Bi3S4Br (space group C2/m); hybrid DFT (HSE06); calculated direct gap E_g^dir: 1.42 eV
platinum(II) iodide (space group R-3); r²SCAN+D4; average volume per atom: 33.2 Å³/atom
Ta2Nb2Pd (space group Fmmm); DFT (r2SCAN); average volume per atom: 17.3 Å³/atom
KInTe2 (space group I4/mcm); DFT (r2SCAN); shear modulus: 12 GPa; Young's modulus (Y): 29 GPa
TlTaF6 (space group R-3); hybrid DFT (HSE06); calculated direct gap E_g^dir: 6.99 eV; crystallographic density D_x: 5.64 g cm⁻³; energy above the convex hull of competing phases: 9 meV per atom
HfWOs (space group Cmcm); DFT (r2SCAN); net magnetic moment μ: 0.00 μB per atom
sodium manganese dioxide (space group P21/c); DFT (r2SCAN); crystallographic density D_x: 4.33 g cm⁻³; cohesive energy E_c: 4.53 eV atom⁻¹ [observed: NaMnO2 (β, Pmmn): density 4.2 g/cm³]
PdTiF8 (space group C2); r²SCAN+rVV10; formation energy: -2.51 eV atom⁻¹
Cs2Ag3TlP2 (space group R-3m); r²SCAN+rVV10; net magnetic moment μ: 0.00 μB per atom
orthorhombic potassium cadmium fluoride; DFT (r2SCAN); crystallographic density D_x: 4.28 g cm⁻³; energy above the convex hull of competing phases: -30 meV per atom; cohesive energy E_c: 3.62 eV atom⁻¹
YInTe2 (space group R-3m); r²SCAN+rVV10; B_0: 34 GPa
LuSeCl (space group Pmmn); G0W0 from r²SCAN; smallest direct quasiparticle gap from G0W0 on top of r2SCAN: 3.95 eV; r2SCAN-based G0W0 direct–fundamental gap difference: 0.09 eV
CuIn5Se8 (space group P-42m); r²SCAN+rVV10; net magnetic moment μ: 0.00 μB per atom
WTeS (space group R3m); rev-vdW-DF2; crystallographic density D_x: 8.79 g cm⁻³; energy above the convex hull of competing phases: 92 meV per atom
calcium metatantalate (space group P2/c); DFT (r2SCAN); calculated direct gap E_g^dir: 3.13 eV
LiMn2SbO6 (space group R3); DFT (r2SCAN); formation energy: -1.93 eV atom⁻¹
La2FeAs4 (space group Fmm2); DFT (r2SCAN); energy gain of the most stable altermagnetic configuration over the lowest non-altermagnetic one: 3.5 meV per magnetic atom; avg. altermagnetic splitting ΔE_avg: 0.032 eV; maximal altermagnetic spin-splitting energy: 0.20 eV; degree of spin polarisation of a current flowing in the best direction: 1 %
Li2CoSe2 (space group Pmma); DFT (r2SCAN); calculated energy band gap: 0.88 eV
KAcTc2O6 (space group P4/mmm); r²SCAN+rVV10; crystallographic density D_x: 7.36 g cm⁻³; energy above the convex hull of competing phases: 7 meV per atom
CsMoBr3 (space group C2/c); r²SCAN+U+rVV10; crystallographic density D_x: 4.58 g cm⁻³; energy above the convex hull of competing phases: 108 meV per atom
IrTaTe (space group F-43m); DFT (r2SCAN); average volume per atom: 20.9 Å³/atom
BaLa2FeS5 (space group I4/mcm); DFT (PBE); average volume per atom: 24.0 Å³/atom
RbInH2 (space group Pmma); DFT (r2SCAN); formation energy: -0.21 eV atom⁻¹
WSeS (space group P-3m1); rev-vdW-DF2; average volume per atom: 19.3 Å³/atom
Lu7Ir2S2 (space group Imm2); DFT (PBE); average volume per atom: 22.5 Å³/atom
Sr2Mn3P2S2 (space group P4/nmm); r²SCAN+rVV10; formation energy: -1.27 eV atom⁻¹
manganese selenide (space group P4/nmm); DFT (PBE); average volume per atom: 21.7 Å³/atom [observed: MnSe (P63mc): volume 24.70 Å³/atom (diffraction)]
RbPaSe3 (space group R-3m); r²SCAN+rVV10; formation energy: -1.56 eV atom⁻¹
Ba2NiRuO6 (space group Fm-3m), double counting: following, kelvin: 600; PBEsol+DMFT at 600 K, paramagnetic; paramagnetic bandgap E_g calculated with DMFT: 0.0 eV; largest long-lived local moment along one axis in paramagnetic DMFT: 1.8 μ_B; maximum DMFT instantaneous local moment √⟨m_z²⟩: 2.22 μ_B
alpha-triphosphorus pentanitride (space group C2/c); DFT (r2SCAN); shear modulus: 93 GPa; Young's modulus (Y): 231 GPa
KLiTe (space group P63/mmc); DFT (r2SCAN); net magnetic moment μ: 0.00 μB per atom
K3La3Te2S4 (space group R-3m); DFT (r2SCAN); crystallographic density D_x: 3.93 g cm⁻³; energy above the convex hull of competing phases: 35 meV per atom; cohesive energy E_c: 4.58 eV atom⁻¹